1. AgCo4MnTe7Se (R3m): DFT-PBEsol heat of formation -0.16 eV per atom
2. Al4NiLa2Ge2 (#139), (101) surface plane, 12.4-Å-thick slab: DFT-HSE06 vacuum work function 3.41 eV
3. AuKRbAs (#40), (110) surface plane, 9.7-Å-thick slab: DFT-r2SCAN valence band maximum below the vacuum level 1.73 eV
4. Re8U3Sc (#156): DFT-PBEsol density of electronic states g(E) within roughly 0.4 eV on either side of the Fermi level 1.674 states/eV per atom, near-E_F spin polarization 10.30 %, maximum local spin moment 0.966 Bohr magnetons
5. AlPtMo3Ti3 (#146), Cd dopant on an Al site (CdAl), 1 out of 4: DFT-r2SCAN energy of substitution 1.60 eV
6. Sc2MnGe2 (P4/mbm), (100) surface, 9.8 Å film: DFT-PBEsol (remark: not the ground state) vacuum work function 3.53 eV
7. NiCo4Ru (#38), (110) surface plane, 6.4-Å-thick slab: WC vacuum work function 4.33 eV
8. WHfMn2O8 (#65), (010) surface plane, 7.0-Å-thick slab: DFT-HSE06 (remark: not the ground state) average nearest-neighbour interatomic distance 1.916 Å, film thickness t from the outermost nuclear positions 6.105 Å, shortest interatomic distance d_min 1.802 Å
9. Nb2ScSi2 (#127): DFT-PBEsol bulk modulus 168 GPa
10. ZnPtHfMg (#216): r2SCAN+D3(BJ)+SOC calculated band gap 0.00 eV
11. PdPtZrSc (#216), (110) surface plane, 7.0-Å-thick slab: MS1 vacuum work function 3.59 eV
12. OsRbCsO4 (#82): DFT-r2SCAN heat of formation -1.46 eV per atom
13. GaIr2Y5 (#69), Hf dopant on an Y site (HfY) (3-fold site), 1 out of 20: r2SCAN+SOC density of electronic states g(E) within roughly 0.4 eV on either side of the Fermi level 0.853 states/eV per atom
14. Ba3Ta2O8 (R-3m), Zr substituting for Ta, 1 in 4: r2SCAN+D3(BJ) energy of substitution 2.74 eV
15. UPtGe (Imm2): DFT-HSE06 magnetic moment per atom 0.74 μ_B/atom
16. CaNiAgGe (P4/nmm), (101) surface, 11.0 Å film: DFT-PBEsol surface energy per unit area 0.61 J m⁻²
17. Al4MgCa (#216): PET-OMAD-S (machine-learned potential) heat of formation -0.16 eV per atom
18. NbTi2HfN4 (#99), B dopant on a N site (BN) (next to 1 Hf, 4 Nb and 1 Ti), 1 out of 16: DFT-PBEsol density of electronic states g(E) within roughly 0.4 eV on either side of the Fermi level 0.407 states/eV per atom
19. Ir4Ru (#87), (110) surface plane, 17.1-Å-thick slab: HSE12 density of electronic states g(E) within roughly 0.2 eV on either side of the Fermi level 0.696 states/eV per atom
20. SbGaSe2Te, Br substituting for Se (2-fold site) in a sheet, 1 in 8: DFT-PBEsol energy of substitution -0.37 eV
21. PdNi2Se2 (C2/m): r2SCAN+rVV10 density of electronic states g(E) within roughly 0.4 eV on either side of the Fermi level 0.695 states/eV per atom
22. Ruddlesden-Popper Ba2ZrO4 (I4/mmm): r2SCAN+D3(BJ)-ATM average volume per atom 16.8 Å^3/atom [expt.: volume 17.16 Å³/atom (diffraction)]
23. BaNiAuP (P4/nmm), (100) surface, 7.7 Å film: DFT-HSE06 vacuum work function 3.35 eV
24. tricopper germanide (#194), neutral antisite Cu on the Ge sublattice (CuGe), 24-site supercell: optPBE-vdW density of electronic states g(E) within roughly 0.4 eV on either side of the Fermi level 0.308 states/eV per atom